Computed values

LiZrCoSi (space group F-43m); HSEsol; elastic constant C44: 110.7 GPa; Poisson's ratio (Hill average): 0.240; longitudinal speed of sound in a polycrystal: 7.073 km/s; transverse speed of sound in a polycrystal: 4.137 km/s; elastic Debye temperature: 586.3 K
In₂Al₅As₄Sb₃ (space group R3m, #160), +1.5% strain applied along the [0001] axis; GGA-PBEsol; volume: 27 Å³ per atom
CdZrO₃ (cadmium zirconium oxide) (space group Pnma, #62), P = 20 GPa; GGA-PBEsol; theoretical band gap: 3.1 eV
Ga₄NAs₂P (space group R3m, #160); r²SCAN; energy of formation: -0.3 eV per atom
C₆H₁₄N₄O₄S₂ (space group P1̄, #2), P = 2 GPa; PET-OMat-S+D3(BJ) (machine-learned potential); volume: 9 Å³ per atom [experiment: C6H14N4O4S2 (P-1) at ambient pressure: volume 10.37 Å³/atom (100 K, diffraction)]
Sn₃PtS₂Se₆ (space group P2/m, #10); optB88-vdW; mean electron mass: 0.44 electron masses
SeO2Cl2 (space group Fdd2), at 8 GPa; r2SCAN+D3(BJ); lattice constant a: 9.408 Å; lattice constant b: 11.84 Å; lattice constant c: 6.027 Å; density: 3.600 g/cm³; mean distance to the nearest neighbour: 1.808 Å; shortest distance from Se to its first shell of neighbours: 1.603 Å
Mg2Y2Pt3 (space group R-3m); PET-OMat-S (machine-learned potential); lowest optical phonon at the zone centre (negative if imaginary): 55.24 cm⁻¹
MgCu₂ZnO₄ (magnesium copper zinc oxide) (space group Pmm2, #25); rev-vdW-DF2; density: 5.288 g/cm³; mean distance to the nearest neighbour: 1.981 Å; lattice constant a: 5.421 Å; lattice constant b: 5.455 Å; lattice constant c: 2.981 Å; mean distance from the Cu site to its 4 nearest neighbours: 1.971 Å
Zr₄RuAlC₂ (zirconium ruthenium aluminum carbide) (space group P6̄m2, #187); GGA-PBEsol; density of states within about 0.2 eV of the Fermi level: 0.600 states/eV per atom
Sc₆FeAg₂ intermetallic (space group Amm2, #38); DFT-LDA (remark: doubtful: it includes the strain energy of another functional's geometry); energy of formation: -0.2 eV per atom
HfZrAg₄ intermetallic (space group Immm, #71), lattice parameters set to HfZrZn₄ values; r²SCAN; mean distance to the nearest neighbour: 2.615 Å; mean distance from the Ag site to its 3 nearest neighbours: 2.468 Å
Al₃B₂As₅ (space group Imm2, #44), lattice parameters set to Ga₃B₂As₅ values; GGA-PBEsol; mean electron mass: 0.30 electron masses
CdZn₃Se₃Te (space group Ima2, #46); r²SCAN; hole mass (harmonic mean over directions): 0.267 m_e; energy relative to the R3m order: 3.276 meV/atom
RuIr₃O₈ (ruthenium iridium oxide) (space group Immm, #71), biaxially strained by -3% in the (100) plane, cell otherwise fixed; r²SCAN; mean distance to the nearest neighbour: 1.914 Å; shortest distance from Ir to its first shell of neighbours: 1.915 Å; longest distance from Ir to its first shell of neighbours: 1.974 Å
W₃Co₂Al₃ intermetallic (space group P6̄2m, #189), (112̄0) biaxial strain, ε = +2.4%; EAM (force field) (remark: doubtful: the cells may differ in a second way, such as a distortion that only some of them made, so their differences needn't come from the stated change); energy relative to the unstrained cell: -70.70 meV/atom; mean in-plane stress, positive in tension: 4.602 GPa
Ni₂CoCuIn₂ intermetallic (space group P3m1, #156); MACE-MPA-0 (machine-learned potential); bulk modulus: 133 GPa
TaPt intermetallic (space group Pm3̄m, #221); GGA-PBEsol (remark: doubtful: two programs disagree under PBEsol); refractive index at 193 nm: 1.931; extinction coefficient at 193 nm: 2.885
C₃₂H₃₄N₂O₂S₂ (space group P1̄, #2), P = 4.5 GPa; r2SCAN+rVV10; theoretical smallest direct gap: 1.067 eV
Ge₅Se₆ (space group R3̄m, #166); r2SCAN+rVV10; volume: 22 Å³ per atom
Fe₃Ir₈ intermetallic (space group C2/m, #12), sheared by +1.12% between the [001] and [010] axes; GGA-PBEsol; mean distance to the nearest neighbour: 2.634 Å; shortest distance from Fe to its first shell of neighbours: 2.616 Å; longest distance from Fe to its first shell of neighbours: 2.682 Å
Zn₆S₅Te (space group R3, #146); Stillinger-Weber (force field); volume: 21 Å³ per atom
HfZrSiO₆ (space group I4mm, #107), lattice parameters set to HfZrTiO₆ values; GGA-PBEsol; mean electron mass: 0.25 electron masses
Li2CdSiTe4 (space group I-42m), -2.25% uniaxial strain along [001]; GGA-PBEsol; energy relative to the unstrained cell: 0.967 meV/atom; uniaxial stress, positive in tension: -0.450 GPa
Sb₂Ga₂SSe₅ (space group Cm, #8), -0.75% strain applied along the [001] axis; HSE06+D3; theoretical band gap: 0.7 eV
Ag₄InSn₂Sb (silver indium tin antimonide) (space group Pmm2, #25); AM05 (remark: doubtful: it includes the strain energy of another functional's geometry); energy of formation: 0.0 eV per atom
Pb5S2SeTe2 (space group I4mm), +1% biaxial strain in the (110) plane; r2SCANh; theoretical smallest direct gap: 1.345 eV
RhPtAl₂ intermetallic (space group Fm3̄m, #225); rSCAN; energy of formation: -1.0 eV per atom
TiSi4C5 (space group R3m), +2% uniaxial strain along [1-100]; r²SCAN; lattice constant c: 38.46 Å; density: 3.319 g/cm³; mean distance to the nearest neighbour: 1.901 Å; shortest distance from Si to its first shell of neighbours: 1.858 Å; longest distance from Si to its first shell of neighbours: 1.932 Å; mean transverse strain: -0.339 %
Cd4BeSTe4 (space group R3m); HISS; theoretical band gap: 1.7 eV
Nb₃W₂ intermetallic (space group C2/m, #12), lattice parameters set to V₃W₂ values; r²SCAN; elastic Debye temperature: 417.2 K
Sn₇Si₄C₃ (space group R3m, #160); r²SCAN; volume: 22 Å³ per atom